Simulation summary

Crystal & Space group & Theory & Result & expt. \\
\hline
triclinic TlInP2Se6 & P-1, triclinic & r2SCAN meta-GGA & formation energy -0.38 eV atom⁻¹ & - \\
monoclinic lithium trihydrogen selenite & Pc, monoclinic & GGA-PBEsol & average volume per atom 10.6 Å³ per atom & volume 10.77 Å³/atom (diffraction) \\
fluorite calcium fluoride & - & PET-MAD, Reuss's bound at 300 K, on a structure that the potential relaxed and DFT didn't & bulk modulus 81 GPa & bulk modulus 82.7 GPa (cubic, single crystal) \\
C40 niobium disilicide & P6222, hexagonal & SCAN & average volume per atom 14.5 Å³ per atom & volume 14.60 Å³/atom (diffraction) \\